First-principles data

Q: What does DFT-PBEsol give for Ag3SbO4 (space group P4122)?
A: The V/N is 13.8 Å³/atom.

Task: estimate the GAM result for AlV₈ (space group C2/m).
Answer: V/N 13.7 Å³/atom

Q: What does r2SCAN+SOC give for WAl (space group P4/nmm)?
A: The V/N is 15.3 Å³/atom.

Task: estimate the rVV10 result for Br₁₂Ca₂HfTh (space group Pmm2).
Answer: V/N 28.7 Å³/atom

Q: What does EAM (force field) give for CuAl4 (space group R-3m)?
A: The V/N is 14.8 Å³/atom.

Q: What does r2SCAN+rVV10 give for zinc-blende ScN (space group F-43m)?
A: The V/N is 14.4 Å³/atom.
As measured, ScN (Fm-3m) has a volume of 11.46 Å³/atom (diffraction).

Task: estimate the PET-OMat-S (machine-learned potential) result for Nb₃Ti₇ (space group C2/m).
Answer: V/N 17.4 Å³/atom

Task: estimate the DFT-r2SCAN result for Ge₂Sr (space group R3̄m).
Answer: V/N 26.0 Å³/atom
Experimentally, Ge2Sr (P-3m1) has a volume of 25.11 Å³/atom (diffraction).